[PW91] ScSe (P63/mmc): bulk modulus B = 82 GPa
[Stillinger-Weber (force field)] hexagonal ZnSe: atomic volume = 22.8 Å³ per atom [lab value: volume = 22.39 Å³/atom (diffraction)]
[MS2] rock-salt CdS: heat of formation = -0.54 eV atom⁻¹ [lab value: CdS (P63mc): formation enthalpy = -144 kJ/mol (298 K)]
[PBE] In3NAs2 (I-4m2): computed VBM–CBM gap = 0.00 eV
[PET-OMAD-S (machine-learned potential)] NbRh (P4/mmm): bulk modulus B = 218 GPa
[PBEsol] HfNb2CN2 (P-3m1): elastic modulus C33 = 474.4 GPa, elastic modulus C44 = 217.0 GPa, ħω_p (directional average) = 7.204 eV, unscreened plasma energy in the basal plane = 7.384 eV, c-axis unscreened plasma energy = 6.830 eV, direction-averaged ρλ = 7.551 10⁻¹⁶ Ω m²
[PBEsol] Rb2NaRhF6 (Fm-3m): harmonic average of the effective mass of holes over crystal directions = 6.943 m_e
[PBEsol] TiNbRu2 (P4/mmm): heat of formation = -0.48 eV atom⁻¹